DFT results

With DFT (PBEsol), we obtain for a neutral Ge vacancy in Cu2Sb-type MnAlGe (P4/nmm) (24-atom cell) a mean outward relaxation of the nearest neighbours around the defect of -0.087 angstrom and a largest displacement magnitude among host-lattice atoms of 0.221 angstrom.
With PET-OMAD-S (machine-learned potential), we obtain for Sc3Y2InAl3N9 (P31m) a bulk modulus B_0 of 200 GPa.
Calculations on a (11-20)-oriented surface of RuNiAl6 (P-6m2) (film thickness 10.4 Å) with DFT (PBE) yield an electron work function of 4.69 eV.
Calculations on a neutral germanium vacancy defect (site 2 of 3) in ordered Ge1.5Si1.5N4 (Pm) (supercell size: 28 atoms, reference: pure elements) with DFT (PBEsol) yield an E_f of 9.40 eV.
Calculations on a (100)-oriented surface of ZrCuSi2 (P4/nmm) (film thickness 7.3 Å) with PET-OMat-S (machine-learned potential) yield a γ_surf of 1.79 J/m2.
Calculations on a (110)-oriented surface of HfSiO4 (F-43m) (film thickness 5.8 Å) with DFT-LDA yield an electron affinity χ of 4.70 eV.
With PET-MAD-S 1.6+D3(BJ) (machine-learned potential), we obtain for ordered ZrBr3.5Cl0.5 (P1) an E_form of -1.86 eV per atom.
Calculations on the (010) surface of Zn6SSe5 (Cm) (18.1 Å film) with GLLB-SC yield a calculated E_g (direct) of 2.744 eV.
With HSE06 hybrid DFT, we obtain for ordered Zr0.5Ti0.5O2 (P2/c) a calculated E_g of 4.40 eV. In experiments on Zr0.5Ti0.5O2 (alloy, Pbcn), the band gap is 3.65 eV (diffuse reflectance at room temperature).
With DFT (PBEsol), we obtain for PbAs2O6 (P-31m) (remark: doubtful: it includes the strain energy of another functional's geometry) an E_form of -1.30 eV per atom.
With DFT-LDA, we obtain for a (11-20)-oriented surface of Ge5Si2C (P3m1) (film thickness 7.5 Å) an electron affinity χ of 4.46 eV.
Calculations on a neutral W-on-Ti antisite in TiWAl6 (P4/mmm) (32-atom cell, from the pure elements) with RPBE (remark: doubtful: it includes the strain energy of another functional's geometry) yield an E_f of 1.10 eV.
Calculations on a (11-20)-oriented surface of ilmenite-type MgSnO3 (R-3) (film thickness 5.3 Å) with DFT (PBE) yield an electron affinity χ of 4.81 eV.
Calculations on a neutral oxygen interstitial in ordered Si0.5Sn0.5 (Cm) (30-atom host supercell, Si-rich regime) with AM05 (remark: doubtful: it includes the strain energy of another functional's geometry) yield an E_f of -3.48 eV.
Calculations on ordered TiCoSb0.5As0.5 (P-4m2) with DFT (PBEsol) yield a calculated E_g of 1.15 eV.
With r2SCAN meta-GGA, we obtain for the (100) surface of ThCu2Ge2 (I4/mmm) (6.2 Å film) (remark: doubtful: it includes the strain energy of another functional's geometry) a γ_surf of 1.56 J/m2.
With DFT (PBE), we obtain for a (100)-oriented surface of Ag2S (Cmcm) (film thickness 6.9 Å) an E_vac − E_VBM of 5.29 eV.
Calculations on ordered NaTa0.5Nb0.5O3 (R3) with DFT (PBEsol) (remark: doubtful) yield a direction-averaged hole mass m_h (harmonic mean) of 4.707 m0.
Calculations on the (001) surface of RuPd2NiGe2 (P-4m2) (19.2 Å film) with r2SCAN meta-GGA yield a DOS near E_F (about ±0.2 eV) of 0.792 states/eV per atom.
Calculations on a neutral Ba vacancy in YBa2Cu3O7 (Pmmm) (26-atom cell, from the pure elements) with DFT (PBE) yield an E_f of 7.25 eV.
With HSE06@PBE, we obtain for a (001)-oriented surface of α-cristobalite GeO2 (P41212) (film thickness 9.1 Å) a calculated E_g (direct) of 3.685 eV. In the lab, bulk GeO2 (rutile, P42/mnm) shows a band gap of 4.68 eV.
Calculations on a (100)-oriented surface of anatase-type SnO2 (I41/amd) (film thickness 6.0 Å) with r2SCAN meta-GGA yield an electron affinity χ of 4.97 eV. As measured, SnO2 (P42/mnm) has an electron affinity of 4.3 eV.
Calculations on a thin film exposing the (010) face of GaAl2N3 (thickness ≈ 14 Å, indexed as {110} in the underlying cubic cell, Y substituted for the outermost Al) with DFT (PBEsol) yield a mean nearest-neighbor separation of 1.932 angstrom, a vertical height h between the lowest and highest atoms of 13.24 angstrom and a first-neighbor distance from a substitutional site to the film's host atoms of 2.136 angstrom.
With PET-OMat-S (machine-learned potential), we obtain for ordered Sb2S1.5Te1.5 (C2/m) (remark: doubtful: it relaxed to a cell whose proportions differ from the given one's by over 8%) a bulk modulus B_0 of 9 GPa.
With DFT (PBEsol), we obtain for a (110)-oriented surface of PrScAgZn (P4mm) (film thickness 4.7 Å) (remark: doubtful) a DOS near E_F (about ±0.2 eV) of 2.316 states/eV per atom.
With vdW-DF-cx, we obtain for rutile-type PdF2 (P42/mnm) a calculated E_g of 0.00 eV.
Calculations on a neutral lead vacancy defect in PbF4 (I4/mmm) (25-atom supercell) with HSE06@PBE yield a calculated largest gap near E_F of 3.226 eV, a calculated gap between the highest occupied and lowest unoccupied levels of 3.226 eV, a total magnetization of the cell of 4 μB and a largest local magnetic moment (spin contribution) of 0.787 μB.
With SevenNet-l3i5+D3(BJ) (machine-learned potential), we obtain for tin substituting for aluminum (site 1 of 2) in Al2B3N5 (Cm) (1/6 substitution) a substitution energy E_sub of 4.97 eV.
With PET-OMAD-S (machine-learned potential), we obtain for a (010)-oriented surface of ordered Ga0.5Al0.5N (Cm) (film thickness 4.7 Å) a γ_surf of 2.15 J/m2.
Calculations on a neutral arsenic antisite on the indium site (next to 2 P and 2 Sb) in ordered InP0.5As0.25Sb0.25 (Pmm2) (32-atom supercell) with DFT (PBEsol) yield a calculated largest gap near E_F of 0.306 eV and a calculated gap between the highest occupied and lowest unoccupied levels of 0.306 eV.
Calculations on a 2D form of alpha-MoCl3 (2 monolayers) with rev-vdW-DF2 yield an electron affinity χ of 5.07 eV.
Calculations on SnPbGeSi (Pmm2) with DFT-LDA yield a mean atomic volume of 28.1 Å³/atom.